{"formula": "HgS", "sg": "P42/mnm", "xc": "HSEsol", "theoretical smallest valence-to-conduction band gap at the same k-point [eV]": 0.408, "observed": "HgS (P3221): band gap = 2.0 eV"}
{"formula": "Mg2BaN2", "sg": "P-3m1", "case": "at 12 GPa", "xc": "HSE06", "theoretical smallest valence-to-conduction band gap at the same k-point [eV]": 2.147}
{"formula": "Zn2Hg3Te5", "sg": "I-4m2", "xc": "B3PW91", "theoretical smallest valence-to-conduction band gap at the same k-point [eV]": 0.899}
{"formula": "PbCsBr3", "sg": "R-3c", "case": "+3% biaxial strain in the (0001) plane", "xc": "PBEsol", "theoretical smallest valence-to-conduction band gap at the same k-point [eV]": 1.727}
{"formula": "ordered Ga0.4Al0.6P", "sg": "R3m", "case": "at 1 GPa", "xc": "r2SCAN", "theoretical smallest valence-to-conduction band gap at the same k-point [eV]": 2.437}
{"formula": "Mg5ZnS2Te4", "sg": "P3m1", "xc": "HSEsol", "theoretical smallest valence-to-conduction band gap at the same k-point [eV]": 2.448}
{"formula": "SnHgLi2SeTe3", "sg": "Cm", "case": "+2.4% uniaxial strain along [010]", "xc": "r2SCAN", "theoretical smallest valence-to-conduction band gap at the same k-point [eV]": 0.714}
{"formula": "PbSn2SiO8", "sg": "Cmmm", "xc": "DD-RSH-CAM+SOC", "theoretical smallest valence-to-conduction band gap at the same k-point [eV]": 3.180}
{"formula": "YWN3", "sg": "Pm", "case": "-1.2% biaxial strain in the (001) plane", "xc": "HSE06", "theoretical smallest valence-to-conduction band gap at the same k-point [eV]": 1.372}
{"formula": "chalcopyrite BeSiN2", "sg": "I-42d", "xc": "MS-B86bl", "theoretical smallest valence-to-conduction band gap at the same k-point [eV]": 3.869}
{"formula": "KTe", "sg": "Pbam", "xc": "SG4", "theoretical smallest valence-to-conduction band gap at the same k-point [eV]": 0.860}
{"formula": "SbSeCl", "sg": "C2/m", "case": "+3% biaxial strain in the (100) plane", "xc": "HSE06+D3", "theoretical smallest valence-to-conduction band gap at the same k-point [eV]": 1.925}
{"formula": "Si2CN4", "sg": "Aea2", "xc": "SCAN0", "theoretical smallest valence-to-conduction band gap at the same k-point [eV]": 6.919}
{"formula": "NbAlSr2O6", "sg": "I4/m", "xc": "HSE06", "remark": "doubtful", "theoretical smallest valence-to-conduction band gap at the same k-point [eV]": 4.609, "orientationally averaged effective hole mass (harmonic average) [m_0]": 1.105}
{"formula": "high-pressure δ-V2O5", "xc": "sX-LDA", "theoretical smallest valence-to-conduction band gap at the same k-point [eV]": 2.791, "observed": "V2O5 (Pmmn): smallest direct gap = 2.3 eV (powder, diffuse reflectance)"}
{"formula": "ZnTe", "sg": "P63mc", "xc": "GLLB-SC", "theoretical smallest valence-to-conduction band gap at the same k-point [eV]": 1.872, "observed": "ZnTe (F-43m): band gap = 2.26 eV"}
{"formula": "ordered Na0.5Li0.5SrCl3", "sg": "R3", "xc": "HSE06", "theoretical smallest valence-to-conduction band gap at the same k-point [eV]": 6.768}
{"formula": "OsRbCsO2F4", "sg": "Cm", "case": "-3% biaxial strain in the (001) plane", "xc": "B1WC", "theoretical smallest valence-to-conduction band gap at the same k-point [eV]": 2.892}
{"formula": "ZrHf2GeO8", "sg": "I-4", "xc": "AM05", "theoretical smallest valence-to-conduction band gap at the same k-point [eV]": 4.524}
{"formula": "AlScO3", "sg": "Pm-3m", "xc": "GW (G₀W₀@HSE06)", "theoretical smallest valence-to-conduction band gap at the same k-point [eV]": 4.559}
{"formula": "B5P2AsBi2", "sg": "C2", "case": "at 20 GPa", "xc": "LC-ωPBE", "theoretical smallest valence-to-conduction band gap at the same k-point [eV]": 6.372}
{"formula": "SnS2", "sg": "Fd-3m", "xc": "HSE06", "theoretical smallest valence-to-conduction band gap at the same k-point [eV]": 2.219, "observed": "SnS2 (CdI2 type (C6), P-3m1): smallest direct gap = 2.88 eV (direct transition, optical absorption)"}
{"formula": "chalcostibite CuSbS2", "case": "+3.6% uniaxial strain along [100]", "xc": "TPSSh", "theoretical smallest valence-to-conduction band gap at the same k-point [eV]": 1.471, "observed": "unstrained CuSbS2 (Pnma): smallest direct gap = 1.6 eV (300 K, optical absorption)"}
{"formula": "Mg3Zn2Se5", "sg": "C2/m", "xc": "r2SCAN+D4", "theoretical smallest valence-to-conduction band gap at the same k-point [eV]": 1.093}
{"formula": "ZnCdMgO3", "sg": "P3m1", "xc": "PBEsol0", "theoretical smallest valence-to-conduction band gap at the same k-point [eV]": 2.611}
{"formula": "beta-Si3N4", "case": "at 6 GPa", "xc": "DD-RSH-CAM", "theoretical smallest valence-to-conduction band gap at the same k-point [eV]": 7.337, "observed": "Si3N4 (γ, spinel, Fd-3m) at ambient pressure: band gap = 5.05 eV"}
{"formula": "alpha-PbO2-type GeO2", "sg": "Pbcn", "case": "+1.8% shear strain between [001] and [010]", "xc": "PBEsol", "theoretical smallest valence-to-conduction band gap at the same k-point [eV]": 1.901, "observed": "unstrained GeO2 (rutile, P42/mnm): band gap = 4.68 eV (10 K, optical absorption)"}
{"formula": "ordered MgS0.25Te0.75", "sg": "Cm", "case": "+2% biaxial strain in the (001) plane, other dimensions held", "xc": "PBE0", "theoretical smallest valence-to-conduction band gap at the same k-point [eV]": 3.239}
{"formula": "KB3S5", "sg": "P1", "case": "-1.2% uniaxial strain along [010]", "xc": "HSE06", "theoretical smallest valence-to-conduction band gap at the same k-point [eV]": 3.588, "strain energy [meV per atom]": 1.360, "uniaxial stress (+ tensile, − compressive) [GPa]": -1.626}
{"formula": "Hg3Zn2STe4", "sg": "Cm", "xc": "B1WC", "theoretical smallest valence-to-conduction band gap at the same k-point [eV]": 0.588}
{"formula": "GaAl2P2As", "sg": "P3m1", "case": "+2% uniaxial strain along [11-20], other dimensions held", "xc": "HSE06", "theoretical smallest valence-to-conduction band gap at the same k-point [eV]": 2.316}
{"formula": "ScAuS2", "sg": "R3m", "xc": "HSE06", "theoretical smallest valence-to-conduction band gap at the same k-point [eV]": 2.396, "energy relative to the R-3m phase [meV per atom]": 145.4}